First-principles data

Br9C2Sc5 in P-1 was studied in r2SCAN meta-GGA, where its calculated band gap equals 1.31 eV. Cu2GeSe4Sr in P3121 was studied in an optimally tuned hybrid with spin-orbit coupling, where its calculated band gap equals 1.97 eV. Within HSE06 hybrid DFT, Sr24MgIr7O48 in P-1 is found to have a calculated band gap of 0.20 eV. BaCu2GeS4 in P3121 was studied in HSEsol, where its calculated band gap equals 2.49 eV. In experiments on BaCu2GeS4 (P3121), the band gap is 2.49 eV (UV-vis diffuse reflectance). Within DD-RSH-CAM with spin-orbit coupling, Ba3O4Sn in Pmn21 is found to have a calculated band gap of 3.63 eV. OsPdSb6 in C2/m was studied in r2SCAN meta-GGA, where its calculated band gap equals 0.00 eV. bismuth orthoniobate in P-1 was studied in HSE06 hybrid DFT, where its calculated band gap equals 3.76 eV. In the lab, it shows a band gap of 3.36 eV (powder, diffuse reflectance). Within r2SCAN meta-GGA, MgO6Sr2Te in I4/m is found to have a calculated band gap of 3.55 eV. Within HSE06 hybrid DFT, YAB (YAl3(BO3)4) in R32 is found to have a calculated band gap of 7.37 eV. In experiments on it, the optical gap is 7.5 eV (ultraviolet transmission cutoff). Within HSE06 hybrid DFT, calcium scandium oxide in Pnma is found to have a calculated band gap of 5.22 eV. Ba8MoO48Pt8Te7 in P312 (start: r²SCAN) was studied in GW (G0W0 from r2SCAN), where its calculated band gap equals 3.58 eV. HgMg3Te4 in P-43m was studied in r2SCANh, where its calculated band gap equals 2.07 eV. Within DD-r2SCANH with spin-orbit coupling, Cd3MgTe4 in P-43m is found to have a calculated band gap of 2.13 eV. Be16MgTe32Zn15 in I-4m2 was studied in HSEsol, where its calculated band gap equals 2.46 eV. Within HSE06 hybrid DFT, cubic calcium metatantalate is found to have a calculated band gap of 3.99 eV. Experiment gives CaTa2O6 (phase not stated) a band gap of 4.0 eV. Ge4Lu4Ni2Pb in C2/m was studied in r2SCAN meta-GGA, where its calculated band gap equals 0.00 eV.